Computed values

PBE run on ordered MoS1.5Se0.5, atomically thin sheet, uniaxial strain of -1.5% parallel to the shortest primitive vector finished: average electron effective mass = 0.54 m_e
optB88-vdW run on PbCaRu2O6 [I-42m] finished: density of states within about 0.2 eV of the Fermi energy = 0.641 states/eV per atom, spin polarization P close to the Fermi level = -37.53 %, largest on-site spin moment = 1.047 μ_B
optB88-vdW run on Ba2ScNbO6 [P4/mmm], -3% (001) biaxial strain, out-of-plane dimension fixed (remark: doubtful) finished: average electron effective mass = 0.43 m_e
PBEsol run on ordered AlP0.5Sb0.5 [P3m1], -1.5% [11-20] uniaxial strain (remark: without LO-TO splitting) finished: highest phonon wavenumber at q = 0 (without LO–TO splitting) = 413 cm⁻¹
MACE-MPA-0+D3(BJ) (machine-learned potential) run on CuGaCl4 [C2/m] finished: formation enthalpy = -1.0 eV per atom
LDA run on Sn2Mo2S7Se [P3m1], +1.5% uniaxial strain along [11-20] finished: density of states within about 0.4 eV of the Fermi energy = 0.209 states/eV per atom
GW (G₀W₀@PBEsol) run on cubic BaZrO3 finished: computed smallest valence-to-conduction band gap at the same k-point = 5.019 eV; vs lab value: smallest direct gap 5.3 eV (cubic perovskite, Gamma-Gamma)
LAK run on Mg4S2SeTe [Imma], Imma-type order, 62% pairs of dissimilar atoms finished: average electron effective mass = 0.29 m_e
PET-OMat-S (machine-learned potential) run on MnNiCl4 [Cmmm], +0.75% shear, axes [001] and [010] finished: ΔE vs. the undeformed cell = 0.078 meV atom⁻¹, τ = 0.150 GPa
PET-OMAD-S (machine-learned potential) run on Ga3NO3 [P63/m], -0.5% biaxial strain in the (0001) plane finished: V/N = 13 Å³/atom
SevenNet-l3i5 (machine-learned potential) run on YSc2AlN4 [Cm], +1% biaxial strain parallel to (001) finished: ΔE vs. the undeformed cell = 2.511 meV atom⁻¹, mean biaxial stress (tension positive) = 3.366 GPa
r2SCAN run on delafossite CuInO2 finished: V/N = 14 Å³/atom; vs lab value: volume 13.60 Å³/atom (diffraction)
PBEsol run on α-quartz GeO2, +1.5% [1-100] uniaxial strain finished: V/N = 14 Å³/atom; vs lab value: unstrained GeO2 (P3221): volume 13.53 Å³/atom (diffraction)
rev-vdW-DF2 run on Sn3SeO6 [P-1], -0.8% biaxial strain parallel to (001) finished: computed smallest valence-to-conduction band gap at the same k-point = 1.806 eV
PBE run on Re2CuGa [P4/mmm] finished: density of states within about 0.2 eV of the Fermi energy = 0.716 states/eV per atom, Fermi velocity averaged over the Fermi surface = 4.837 10⁵ m/s
PBE+D3(BJ) run on Ga2SeS [P-6m2], -2% uniaxial strain along [1-100] finished: directionally averaged hole effective mass (harmonic mean) = 0.317 m_e, ΔE vs. the undeformed cell = 2.886 meV atom⁻¹, σ_uniaxial (tensile > 0) = -1.888 GPa
PBE run on Mn4ZnO8 [C2/m], +2.4% biaxial strain in the (001) plane finished: net magnetic moment μ = 0.1 μ_B/atom
LDA run on ordered Ga0.5Al0.5N [P3m1], +1.5% (11-20) biaxial strain, out-of-plane dimension fixed finished: average electron effective mass = 0.24 m_e
PBE run on 3C-Ag finished: bulk modulus = 92 GPa; vs lab value: bulk modulus 103.6 GPa (fcc, 298 K)
SevenNet-0+D3(BJ) (machine-learned potential) run on Ba2ZrTiO6 [Fm-3m], -3.6% [001] uniaxial strain finished: ΔE vs. the undeformed cell = 15.41 meV atom⁻¹, σ_uniaxial (tensile > 0) = -10.33 GPa
PBE run on Cr3Co3B [Fd-3m] finished: largest on-site spin moment = 0.000 μ_B
PBEsol run on ordered PtGe0.25Si0.75 [Pm] finished: minimum distance from Ge to its nearest neighbors = 2.504 angstrom, maximum first-shell bond length around germanium = 2.908 angstrom
Stillinger-Weber (force field) run on Cd2ZnSeTe2 [P3m1], -1.6% biaxial strain parallel to (10-10) finished: V/N = 29 Å³/atom
PBEsol run on FeBiI [Pmn21] finished: largest on-site spin moment = 1.849 μ_B